monoclinic In₁₅GaSb₁₆ (space group Cm, No. 8) / r2SCAN+rVV10 / total magnetic moment per atom 0.00 μB per atom
rhombohedral ZnGaAsS (space group R3m, No. 160), point defect Cu_{Zn} / the study of a defect (r2SCAN, against HSE06's band edges, with one trapped carrier's self-interaction removed) / E_f(defect) at E_F = (E_V + E_C)/2 for the most favorable chemical potentials -0.21 eV
CuAu-type NiPt(101) surface, no spin / r²SCAN / surface energy per unit area 1.94 J m⁻²
hexagonal LaAu₃Zn₂ (space group P6/mmm, No. 191) / r²SCAN / E_f -0.52 eV atom⁻¹
monoclinic Zr₆N₅ (space group C2/m, No. 12), P as a dilute alloying solute / r²SCAN / solution enthalpy ΔH_sol of phosphorus -1.04 eV / E_sol(P) at the solubility limit 2.35 eV / P solute misfit volume ΔV 12.1 Å³
monoclinic Ag₂HgGeS₄ (space group Pc, No. 7) / the study of doping limits (r2SCAN+rVV10, against HSE06's band edges) / E_C − E_F at the n-type doping limit 0.328 eV / p-type pinning level E_pin − E_VBM 0.44 eV
monoclinic Ag₈Hg₄FeGe₃O₁₆ (space group C2, No. 5) / HSE / calculated energy band gap 1.25 eV
B2 YZn / MS2 / E_f -0.35 eV atom⁻¹; vs measured: formation enthalpy = -89.7 kJ/mol (give or take 0.023, extrapolated from higher temperatures, at 298 K, from the vapour pressure of zinc)
monoclinic Cu₂CdGeTeSe₃ (space group Cm, No. 8) / HSE / calculated direct band gap 0.79 eV / calculated electronic band gap E_g with SOC included 0.67 eV
orthorhombic KLiO (space group Cmce, No. 64) / PBE0 / average volume per atom 14.7 Å^3/atom
triclinic Bi₁₆CrTi₁₅O₅₆ (space group P1̄, No. 2) / HSE / calculated energy band gap 1.96 eV
tetragonal ZrPd₇As₂ (space group I4/mmm, No. 139) / r²SCAN / average volume per atom 16.5 Å^3/atom
ThCr2Si2-type LaCo2Si2 (space group I4/mmm) / r²SCAN / net transport spin polarization along the majority-spin direction 0.00 % / ω_p,min over all directions 3.28 eV / maximum plasma frequency over all directions 4.14 eV / ρλ product 15.3 10⁻¹⁶ Ω m² / resistivity × electron MFP, best axis 11.8 10⁻¹⁶ Ω m² / highest ρλ among the transport axes 18.0 10⁻¹⁶ Ω m²
hexagonal Mn₃Pt(0001) surface (space group P6₃/mmc, No. 194) / r²SCAN / vacuum work function 4.54 eV
hexagonal CuAuSn (space group P6₃/mmc, No. 194) / r²SCAN / calculated energy band gap 0.00 eV
monoclinic ZnTiTa₂O₈ (space group P2, No. 3) / r²SCAN / total magnetic moment per atom 0.00 μB per atom
hexagonal CuHf₃N₂ (space group P6₃/mmc, No. 194) / r²SCAN / crystal density 12.61 g/cc / decomposition energy (negative if stable) 140 meV atom⁻¹ / cohesion energy 6.65 eV atom⁻¹ / density of states at the Fermi energy 0.46 per eV per atom
perovskite-type ScRh₃B / r²SCAN / average volume per atom 13.7 Å^3/atom; vs measured: volume = 13.56 Å³/atom (diffraction)
tetragonal La₅AgS₈ (space group I4̄, No. 82) / r2SCANh / total magnetic moment per atom 0.00 μB per atom
tetragonal SrCa₂F₆ (space group I4/mmm, No. 139) / r²SCAN / average volume per atom 14.3 Å^3/atom
Mg2MnWO6 (space group P-1) / r²SCAN / total magnetic moment per atom 0.00 μB per atom
D8m W₅Si₃ / GGA-PBEsol / shear modulus G 132 GPa / elastic modulus 342 GPa
triclinic LiGaMo₂O₈ (space group P1̄, No. 2) / r2SCAN+rVV10, averaged at 300 K / average effective mass of holes 9.57 m_0
trigonal LaScTeO₆ (space group P3̄1c, No. 163) / r²SCAN / E_f -2.71 eV atom⁻¹
monoclinic Rb₂Pb₂Se₃ (space group P2₁/c, No. 14) / HSE / calculated direct band gap 1.99 eV
SrMg8Hg3Zn4S16 (space group I-4m2) / r2SCANh / E_f -1.25 eV atom⁻¹
orthorhombic Ti₅Rh₆Al(100) surface (space group Immm, No. 71) / r²SCAN / vacuum work function 4.35 eV
CdP2 (space group Pna21) / r²SCAN / crystal density 4.14 g/cc / decomposition energy (negative if stable) -45 meV atom⁻¹ / cohesion energy 2.82 eV atom⁻¹; vs measured: density = 4.19 g/cm³ (α, single crystal, directly measured density)
monoclinic Ta₂NiP (space group P2₁/m, No. 11) / r²SCAN / average volume per atom 14.2 Å^3/atom
cubic Na₂TlSb(321) surface (space group Fm3̄m, No. 225) / r2SCAN+rVV10 / surface energy per unit area 0.48 J m⁻²
xenotime-type LuAsO₄ / r²SCAN / hole polaron level above the VBM 1.80 eV / hole self-trapping energy 0.595 eV
δ′-LiAl₃(221) surface (space group Pm3̄m, No. 221) / r²SCAN / vacuum work function 3.99 eV